{"compound": "CaScSe2", "system": "thin (100)-oriented layer, approximately 8 Å thick, {110} in cubic notation, with barium replacing the outermost calcium", "method": "DFT-LDA", "WF [eV]": 2.69}
{"compound": "NbCoGe (11-20) surface", "space_group": "P63mc", "system": "slab thickness = 8.0 Å", "method": "DFT-LDA", "electronic DOS in a window of about ±0.2 eV centered on the Fermi energy [states/eV per atom]": 0.849}
{"compound": "Ti3ZnN", "space_group": "Cmcm", "method": "HSE06 hybrid DFT", "electronic DOS in a window of about ±0.4 eV centered on the Fermi energy [states/eV per atom]": 0.463}
{"compound": "Ba3Hf3As5P", "space_group": "Cm", "method": "PET-OMat-S (machine-learned potential)", "atomic volume [A^3/atom]": 26.6}
{"compound": "rock-salt GaN", "space_group": "Fm-3m", "system": "Co substituting for Ga, 25% Co", "method": "r2SCAN meta-GGA", "unit-cell edge length a [angstrom]": 4.171, "average of the 6 shortest interatomic distances from the doping site [angstrom]": 2.085, "relative change in volume per atom [%]": -3.264}
{"compound": "Mg2ScPd", "space_group": "Cmcm", "system": "Ca atom occupying a Mg lattice site, substitution level 1/12", "method": "r2SCAN meta-GGA", "electronic DOS in a window of about ±0.4 eV centered on the Fermi energy [states/eV per atom]": 0.629}
{"compound": "PtSbTe (001) surface", "space_group": "P213", "system": "slab thickness = 13.1 Å", "method": "r2SCAN meta-GGA", "electronic DOS in a window of about ±0.2 eV centered on the Fermi energy [states/eV per atom]": 0.310}
{"compound": "Ni4Zn3Ge", "space_group": "I4/mmm", "method": "MACE-MPA-0 (machine-learned potential)", "modulus of rigidity (Hill average) [GPa]": 51.73, "Hill-averaged Young's modulus [GPa]": 138.8, "elastic tensor component C11 [GPa]": 210.8, "elastic tensor component C12 [GPa]": 86.82, "elastic tensor component C13 [GPa]": 136.7, "elastic tensor component C33 [GPa]": 167.9}
{"compound": "ordered Ta0.125Nb0.875P", "space_group": "Cmm2", "system": "O atom occupying a P lattice site (site 3 of 5), with 12.5% oxygen", "method": "TM", "electronic DOS in a window of about ±0.4 eV centered on the Fermi energy [states/eV per atom]": 0.351}
{"compound": "Y8Ag2Ga (110) surface", "space_group": "C2/m", "system": "slab thickness = 9.8 Å", "method": "GGA-PBEsol", "WF [eV]": 3.02}
{"compound": "CdHg2Zn2Te5 (010) surface", "space_group": "R3m", "system": "slab thickness = 8.9 Å", "method": "HSE06 hybrid DFT", "EA [eV]": 3.74}
{"compound": "Sc6PAs5", "space_group": "C2/m", "system": "(010) surface, 11.4 Å film", "method": "GGA-PBEsol", "electronic DOS in a window of about ±0.2 eV centered on the Fermi energy [states/eV per atom]": 0.267}
{"compound": "Nb2Pt", "space_group": "C2/m", "method": "HSE06 hybrid DFT", "electronic DOS in a window of about ±0.4 eV centered on the Fermi energy [states/eV per atom]": 0.616}
{"compound": "YHf5N6", "space_group": "C2/m", "system": "neutral interstitial N, 36 atoms/cell", "method": "optB88-vdW", "electronic DOS in a window of about ±0.4 eV centered on the Fermi energy [states/eV per atom]": 0.235}
{"compound": "InAlPSb", "space_group": "P3m1", "method": "PET-OMAD-S (machine-learned potential)", "atomic volume [A^3/atom]": 27.0}
{"compound": "tetragonal SrTiO3", "space_group": "I4/mcm", "method": "HSE06 hybrid DFT", "calculated widest DOS gap near the Fermi level EF [eV]": 3.349, "calculated occupied-unoccupied gap [eV]": 3.349, "observed": "band gap = 3.22 eV (perovskite, single crystal, 8 K, photoluminescence)"}
{"compound": "AuSbTe (110) surface", "space_group": "C2/c", "system": "slab thickness = 8.4 Å", "method": "HSE12", "calculated E_gap [eV]": 1.13}
{"compound": "CuAgCr2Sn2Se8", "space_group": "Imm2", "method": "PET-OMat-S (machine-learned potential)", "modulus of rigidity (Hill average) [GPa]": 24.51, "Hill-averaged Young's modulus [GPa]": 64.73, "highest Γ-point phonon frequency of the simulation cell [cm^-1]": 256.8, "mixing enthalpy with respect to Imma CuCrSnSe4 and Imma AgCrSnSe4 [meV atom⁻¹]": 6.090, "polycrystalline Poisson's ratio ν (Hill average)": 0.320, "aggregate compressional wave velocity VP [km s⁻¹]": 4.002}
{"compound": "LiBaOH", "space_group": "P4/nmm", "system": "neutral H vacancy, 32-atom cell, from the pure elements", "method": "DFT-LDA", "remark": "doubtful: it includes the strain energy of another functional's geometry", "E_f [eV]": 1.44}
{"compound": "Sc2CoSi2", "space_group": "C2/m", "system": "neutral Sc vacancy (6-fold site), 30 atoms/cell", "method": "GAM", "electronic DOS in a window of about ±0.4 eV centered on the Fermi energy [states/eV per atom]": 0.656}
{"compound": "ScHf4Rh5", "space_group": "P4/mmm", "system": "(101) surface, 6.3 Å film", "method": "r2SCAN meta-GGA", "average nearest-neighbor distance [angstrom]": 2.592, "extent of the slab's atomic coordinates along the surface normal [angstrom]": 5.481, "min. internuclear distance [angstrom]": 2.513}
{"compound": "IrPtNi3Al5", "space_group": "P4mm", "method": "SevenNet-0 (machine-learned potential)", "atomic volume [A^3/atom]": 13.0}
{"compound": "SrFe2P4", "space_group": "I4/mmm", "system": "S atom occupying a P lattice site, substitution level 1/16", "method": "GGA-PBEsol", "substitutional energy [eV]": 0.16}
{"compound": "ZnO (001) surface", "space_group": "Pbca", "system": "slab thickness = 8.4 Å", "method": "HSE06 hybrid DFT", "calculated E_gap [eV]": 2.80, "observed": "bulk ZnO (wurtzite, P63mc): band gap = 3.37 eV"}